C16 Zr2Ni: calculated and measured properties

### Density
| source | value | notes |
|---|---|---|
| r2SCAN+rVV10 | 7.36 g/cm³ | calculated |
| DFT-PBE | 7.235 g/cm³ | calculated |
| DFT-r2SCAN | 7.29 g/cm³ | calculated |
| measured | 7.234 g/cm³ | single crystal, 293 K |

### Superconducting temperature
| source | value | notes |
|---|---|---|
| anisotropic Eliashberg theory in PBEsol | 5.4 K | calculated |
| DFT-r2SCAN | 4.4 K | calculated |
| r2SCAN, by McMillan's formula | 4.8 K | calculated |
| anisotropic Eliashberg theory in r2SCAN | 4.6 K | calculated |
| r2SCAN, by Allen and Dynes formula | 5 K | calculated |
| isotropic Eliashberg theory in r2SCAN | 4.4 K | calculated |
| isotropic Eliashberg theory in PBEsol | 5 K | calculated |
| measured | 1.52 K | - |

### C13
| source | value | notes |
|---|---|---|
| DFT (LDA) | 103 GPa | calculated |
| BEEF-vdW | 87.8 GPa | calculated |
| BLYP | 85.7 GPa | calculated |
| optB86b-vdW | 94.2 GPa | calculated |
| vdW-DF-cx | 94.8 GPa | calculated |
| PBE+D3 | 92.9 GPa | calculated |
| DFT-r2SCAN | 89 GPa | calculated |
| DFT-PBE | 88.2 GPa | calculated |
| vdW-DF3-opt2 | 94.1 GPa | calculated |
| RPBE | 82.8 GPa | calculated |
| revTPSS | 93.6 GPa | calculated |
| vdW-DF2 | 84.4 GPa | calculated |
| rev-vdW-DF2 | 93.4 GPa | calculated |
| DFT-PBEsol | 94.7 GPa | calculated |
| measured | 85.7 GPa | single crystal, 293 K |
| measured | 85 GPa | CuAl2 (C16) type |

### Formation energy
| source | value | notes |
|---|---|---|
| MACE-MPA-0 (a learned potential that was trained on PBE), at its own relaxed structure and not DFT's | -0.327 eV/atom | calculated |
| DFT-r2SCAN | -0.305 eV/atom | calculated |
| PET-OMATPES (a learned potential that was trained on r2SCAN), at its own relaxed structure and not DFT's | -0.307 eV/atom | calculated |
| BEEF-vdW, with its ensemble's spread | -0.332 eV/atom | calculated |
| DFT-PBEsol | -0.351 eV/atom | calculated |
| rev-vdW-DF2 | -0.36 eV/atom | calculated |
| DFT-PBE | -0.339 eV/atom | calculated |
| r2SCAN0 | -0.208 eV/atom | calculated |
| DFT (LDA) | -0.362 eV/atom | calculated |
| PET-OMat-S (machine-learned potential) | -0.327 eV/atom | calculated |
| B3LYP | -0.317 eV/atom | calculated |
| DFT-HSE06 | -0.278 eV/atom | calculated |
| PBE0 | -0.26 eV/atom | calculated |
| revTPSS | -0.327 eV/atom | calculated |
| measured | -112 kJ/mol, or -0.386 eV/atom | formation enthalpy, powder, calorimetry |
| measured | -93.5 kJ/mol, or -0.323 eV per atom | formation enthalpy, by direct synthesis calorimetry |

### C44
| source | value | notes |
|---|---|---|
| DFT-PBE | 23.5 GPa | calculated |
| optB86b-vdW | 26.2 GPa | calculated |
| DFT-PBEsol | 28.2 GPa | calculated |
| vdW-DF3-opt2 | 26.2 GPa | calculated |
| PBE+D3 | 28.4 GPa | calculated |
| r2SCAN+D3 | 26 GPa | calculated |
| vdW-DF2 | 18.6 GPa | calculated |
| optB88-vdW | 23.8 GPa | calculated |
| revTPSS | 30.4 GPa | calculated |
| revPBE | 21.8 GPa | calculated |
| BLYP | 18.3 GPa | calculated |
| DFT (LDA) | 30.6 GPa | calculated |
| DFT-r2SCAN | 24.2 GPa | calculated |
| MS2 | 30.4 GPa | calculated |
| measured | 24 GPa | CuAl2 (C16) type |
| measured | 23.99 GPa | single crystal, 293 K |

### Melting point
| source | value | notes |
|---|---|---|
| DFT-r2SCAN | 1236 K | calculated |
| measured | 1393 K | - |
| measured | 1440 K | CuAl2 type (C16) |
| measured | 1200 °C, or 1473 K | - |
| measured | 1383 K | solidus and liquidus determinations |

### Band gap
| source | value | notes |
|---|---|---|
| WC | 0.00 eV | calculated |
| HISS+SOC | 0.00 eV | calculated |
| DFT-PBE | 0.00 eV | calculated |
| vdW-DF-cx | 0.00 eV | calculated |
| PW91 | 0.00 eV | calculated |
| r2SCAN+SOC | 0.00 eV | calculated |
| HISS | 0.00 eV | calculated |
| DFT-r2SCAN | 0.00 eV | calculated |
| DFT-HSE06 | 0.00 eV | calculated |
| LDA (VWN) | 0.00 eV | calculated |
| DFT (LDA) | 0.00 eV | calculated |
| DFT-PBEsol | 0.00 eV | calculated |
| rVV10 | 0.00 eV | calculated |
| WC+SOC | 0.00 eV | calculated |
| measured | 0 eV | a metal, no gap |

### Lattice constant c
| source | value | notes |
|---|---|---|
| optB86b-vdW | 5.174 Å | calculated |
| PBE+D3 | 5.146 Å | calculated |
| r2SCAN+rVV10 | 5.219 Å | calculated |
| DFT-HSE06 | 5.353 Å | calculated |
| DFT-PBE | 5.235 Å | calculated |
| DFT-r2SCAN | 5.242 Å | calculated |
| PBE0 | 5.293 Å | calculated |
| r2SCAN0 | 5.477 Å | calculated |
| rVV10 | 5.273 Å | calculated |
| revPBE+D3 | 5.108 Å | calculated |
| BLYP | 5.338 Å | calculated |
| DFT-PBEsol | 5.138 Å | calculated |
| revPBE | 5.276 Å | calculated |
| DFT (LDA) | 5.076 Å | calculated |
| measured | 5.27 Å | CuAl2 type |
| measured | 5.252 Å | - |
| measured | 5.267 Å | CuAl2 (C16) type, 298 K |

### C12
| source | value | notes |
|---|---|---|
| rVV10 | 126 GPa | calculated |
| revTPSS | 135 GPa | calculated |
| PBE+D3 | 131 GPa | calculated |
| DFT-PBEsol | 133 GPa | calculated |
| vdW-DF-cx | 132 GPa | calculated |
| DFT (LDA) | 140 GPa | calculated |
| revPBE | 120 GPa | calculated |
| vdW-DF3-opt2 | 130 GPa | calculated |
| optB88-vdW | 126 GPa | calculated |
| MS2 | 136 GPa | calculated |
| DFT-r2SCAN | 136 GPa | calculated |
| DFT-PBE | 125 GPa | calculated |
| RPBE | 119 GPa | calculated |
| rev-vdW-DF2 | 129 GPa | calculated |
| measured | 128.2 GPa | single crystal, 293 K |
| measured | 134 GPa | CuAl2 (C16) type |

### Mean speed of sound
| source | value | notes |
|---|---|---|
| DFT-r2SCAN | 1.78 km/s | calculated |
| measured | 2.037 km/s | polycrystal, 295 K, Debye average of measured longitudinal and transverse speeds |